First-principles data

We ran PBEsol on Ba₄RhAsCl₂ [P2/m] and found that its bulk modulus K is 31 GPa.
When MgZn₇SSe₇ [P3m1] is calculated with PET-MAD-S 1.6 (machine-learned potential), the bulk modulus K is 60 GPa.
When Ti₄AlSn [C2/m] is calculated with PBEsol, the bulk modulus K is 123 GPa.
When AgInI4 [I-4] is calculated with MACE-MPA-0 (machine-learned potential), the bulk modulus K is 5 GPa.
When Ca6SnS8 [Fm-3m] is calculated with PET-OMat-S (machine-learned potential), the bulk modulus K is 50 GPa.
We ran PET-MAD-S 1.6 (machine-learned potential) on PtAlSi [F-43m] and found that its bulk modulus K is 154 GPa.
We ran PET-MAD-S 1.6 (machine-learned potential) on Mg₄Zn₄S₅Se₃ [P3m1] and found that its bulk modulus K is 60 GPa.
We ran PBEsol on Y₃LuB₄ [Cm] and found that its bulk modulus K is 72 GPa.
When LaHfRh₂ [P4/mmm] is calculated with SG4, the bulk modulus K is 133 GPa.
When In₄GaBAs₆ [C222] is calculated with PBEsol, the bulk modulus K is 65 GPa.
We ran PET-MAD-S 1.6 (machine-learned potential) on Ba₂MgS₃ [P-3m1] and found that its bulk modulus K is 53 GPa.
We ran SevenNet-l3i5 (machine-learned potential) on Ag₄SiGeTe₆ [Cm] and found that its bulk modulus K is 36 GPa.
We ran PET-MAD-S 1.6 (machine-learned potential) on NbV2MoB4 [Amm2] and found that its bulk modulus K is 237 GPa.
When GaAlNSb [Pmc21] is calculated with PET-OMAD-S (machine-learned potential), the bulk modulus K is 85 GPa.
When LuSi2TaO8 [I-4m2] is calculated with PBEsol, the bulk modulus K is 222 GPa.
We ran PBEsol on Zr₃Hf₃Ge₂Si [P-62m] and found that its bulk modulus K is 138 GPa.
We ran r²SCAN on TiTe2 [Fd-3m] and found that its bulk modulus K is 35 GPa. Experiment gives TiTe2 (1T, CdI2-type trigonal, P-3m1) a bulk modulus of 28.6 GPa (powder, high-pressure synchrotron XRD).
When CaSnS₂ [P4/mmm] is calculated with WC, the bulk modulus K is 62 GPa.
When ZrTe [P-6m2] is calculated with PBEsol, the bulk modulus K is 105 GPa.
We ran LDA on Cd3SSeTe [Imm2] and found that its bulk modulus K is 54 GPa.
We ran rVV10 on Sn₃S₄Se₂ [C2/m] and found that its bulk modulus K is 35 GPa.
When BaPdZn2Si [I4mm] is calculated with PBEsol, the bulk modulus K is 74 GPa.
We ran HSE06 on Mn2RhGe [P4/mmm] and found that its bulk modulus K is 116 GPa.
We ran PBEsol on Sc4ZrRh [P4/mmm] and found that its bulk modulus K is 74 GPa.